Computed values

formula, symmetry, system, measured, functional, remark, ΔHf [eV atom⁻¹]
Al₂YLaO₆, "R32, rhombohedral", -, -, MACE-MPA-0+D3(BJ) (machine-learned potential), -, -3.6
Zr₂CoSnGe₃, "Cmcm, orthorhombic", -, -, PBE, -, -0.4
ordered Bi₂S₁.₅Te₁.₅, "C2/m, monoclinic", -, -, r2SCAN+rVV10, -, -0.3
Re₂Nb, "P3̄m1, trigonal", -, -, PBEsol, -, 0.1
Au₂RbCsO₄, "Amm2, orthorhombic", -, -, MACE-MPA-0+D3(BJ) (machine-learned potential), doubtful: it relaxed to a cell whose proportions differ from the given one's by over 8%, -0.9
ZnSrO₂, "P4/mmm, tetragonal", -, -, MACE-MPA-0 (machine-learned potential), -, -1.9
PbSr₃F₈, "Cmmm, orthorhombic", -, -, PBE+D3, doubtful: it includes the strain energy of another functional's geometry, -3.6
ScInS₃, "P6₃/mmc, hexagonal", -, -, MACE-MPA-0 (machine-learned potential), -, -1.1
ZrCoSi2, Pmn21, -, -, r2SCAN+rVV10, doubtful: it includes the strain energy of another functional's geometry, -0.6
Nb₂ZrSnS₈, "P3m1, trigonal", -, -, r2SCAN+D3(BJ)-ATM, -, -1.2
anti-CdI2-type Ta₂C, -, -, "formation enthalpy -200.4 kJ/mol (powder, 298 K, torsion-effusion CO equilibrium pressures at 1740-1900 K)", PET-MAD-S 1.6 (machine-learned potential), -, -0.7
SnAl₂SrO₆, "R32, rhombohedral", -, -, AM05, doubtful: it includes the strain energy of another functional's geometry, -2.5
SnZrTiS6, -, sheet, -, PW91, -, -1.1
Gd2LaNi9, R-3m, -, -, PBE+U, -, -0.3
PtTiSi, "F222, orthorhombic", -, -, SevenNet-l3i5 (machine-learned potential), -, -0.7
MoTaTe₄, -, 2D form, -, LDA, doubtful: it includes the strain energy of another functional's geometry, -0.2
Cd₄Hg₂Se₃Te₃, "P3m1, trigonal", -, -, PBE, -, -0.4
Co2Cu, P-3m1, -, -, PBE, doubtful: it includes the strain energy of another functional's geometry, 0.1
Mo₂WN₃, "P3̄m1, trigonal", -, -, PW91, doubtful: it includes the strain energy of another functional's geometry, -0.4
TiNbGe2, Pmm2, -, -, PET-OMat-S (machine-learned potential), doubtful: it relaxed to a cell whose proportions differ from the given one's by over 8%, -0.4
AlScO₃, "R3, rhombohedral", -, -, SevenNet-l3i5 (machine-learned potential), -, -3.1
AlGaInSb₃, "Cm, monoclinic", -, -, PBE, -, -0.1
W4S3Se5, P3m1, -, -, SevenNet-l3i5 (machine-learned potential), doubtful: it includes the strain energy of another functional's geometry, -0.6
NiMnBa₄O₆, "Cc, monoclinic", -, -, PBE+U, -, -2.5